{"formula": "1T-titanium disulphide", "experimental value": "volume = 18.96 Å³/atom (diffraction)", "xc": "r2SCAN+rVV10", "V/N [Å³/atom]": 19}